{"formula": "Fe6CoNiB8", "sg": "C2", "xc": "GGA-PBEsol", "mean density of states in a window of roughly ±0.4 eV centred on EF [states/eV per atom]": 0.599, "spin polarization near the Fermi level [%]": -45.47, "maximum atom-resolved spin moment [Bohr magnetons]": 1.359, "alloy formation enthalpy from the Imm2 parent compounds Fe3NiB4 and Fe3CoB4 [meV atom⁻¹]": -3.594}
{"formula": "NbMoN2", "sg": "Pmm2, orthorhombic", "case": "C dopant on a N site (next to 2 Mo and 4 Nb), 6.25% C", "xc": "r²SCAN", "mean density of states in a window of roughly ±0.4 eV centred on EF [states/eV per atom]": 0.354}
{"formula": "Hf3S2Se2Te2", "case": "sheet", "xc": "GGA-PBEsol", "remark": "doubtful", "mean density of states in a window of roughly ±0.4 eV centred on EF [states/eV per atom]": 0.158}
{"formula": "PtNiSi2", "sg": "Pm, monoclinic", "xc": "AM05", "mean density of states in a window of roughly ±0.4 eV centred on EF [states/eV per atom]": 0.286}
{"formula": "Pt", "sg": "Fm-3m", "xc": "GGA-PBEsol", "mean density of states in a window of roughly ±0.4 eV centred on EF [states/eV per atom]": 1.493, "free-carrier plasma energy averaged over all directions [eV]": 8.945, "orientation-averaged ρλ product [10⁻¹⁶ Ω m²]": 3.415, "observed": "plasma energy 5.15 eV (Drude fit by eye to infrared optical constants)"}
{"formula": "CoNi3Si8", "sg": "Pmmm", "case": "As substituting for Si (next to 4 Ni), 1 in 16", "xc": "GGA-PBE", "mean density of states in a window of roughly ±0.4 eV centred on EF [states/eV per atom]": 0.232}
{"formula": "AgZn2", "sg": "P63/mmc", "xc": "LDA", "remark": "doubtful: the k-mesh, or the interpolation on it, may be too coarse", "mean density of states in a window of roughly ±0.4 eV centred on EF [states/eV per atom]": 0.210}
{"formula": "BaPtSi3", "sg": "I4mm, tetragonal", "xc": "r²SCAN", "mean density of states in a window of roughly ±0.4 eV centred on EF [states/eV per atom]": 0.309}
{"formula": "NaLiAu2Ge2", "sg": "Imm2, orthorhombic", "case": "neutral Li-on-Na antisite, 24-atom cell", "xc": "r²SCAN", "mean density of states in a window of roughly ±0.4 eV centred on EF [states/eV per atom]": 0.250}
{"formula": "Ti2Zn3Rh3", "sg": "Fmmm, orthorhombic", "xc": "GGA-PBE", "mean density of states in a window of roughly ±0.4 eV centred on EF [states/eV per atom]": 0.563}
{"formula": "NbWMo2Se8", "sg": "P-6m2", "case": "neutral W-on-Mo antisite, 36-atom cell", "xc": "GFN1-xTB (tight binding)", "mean density of states in a window of roughly ±0.4 eV centred on EF [states/eV per atom]": 0.294}
{"formula": "Hf", "sg": "Fm-3m", "xc": "r²SCAN", "mean density of states in a window of roughly ±0.4 eV centred on EF [states/eV per atom]": 1.373}
{"formula": "MoN", "sg": "P63/mmc", "case": "Bi substituting for Mo (site 1 of 2), 1 in 16", "xc": "GGA-PBE", "mean density of states in a window of roughly ±0.4 eV centred on EF [states/eV per atom]": 0.415}
{"formula": "Nb3Al5", "sg": "Pmmm, orthorhombic", "case": "In dopant on an Al site (site 1 of 4), 1 in 20", "xc": "GGA-PBEsol", "mean density of states in a window of roughly ±0.4 eV centred on EF [states/eV per atom]": 0.527}
{"formula": "ZrMoS4", "sg": "P-6m2", "case": "I substituting for S (next to 3 Zr), under -1.6% of biaxial strain in the (0001) plane, 1 in 16", "xc": "PBE+D3(BJ)", "mean density of states in a window of roughly ±0.4 eV centred on EF [states/eV per atom]": 0.244}
{"formula": "HfNbZr2Ti2N6", "sg": "Pm, monoclinic", "case": "Sn dopant on a Zr site (site 1 of 2), 1 in 4", "xc": "r²SCAN", "mean density of states in a window of roughly ±0.4 eV centred on EF [states/eV per atom]": 0.386}